{"compound": "Rb", "space_group": "Im-3m", "system": "(001) in-plane biaxial strain of +1.6%", "method": "SevenNet-0 (machine-learned potential)", "remark": "doubtful: the cell may not be fully relaxed", "cell volume per atom [Å3/atom]": 103, "measured": "unstrained Rb (Im-3m): volume = 88.56 Å³/atom (90 K, diffraction)"}
{"compound": "NbRh", "space_group": "P4/mmm", "method": "LDA", "E_f [eV atom⁻¹]": -0.4}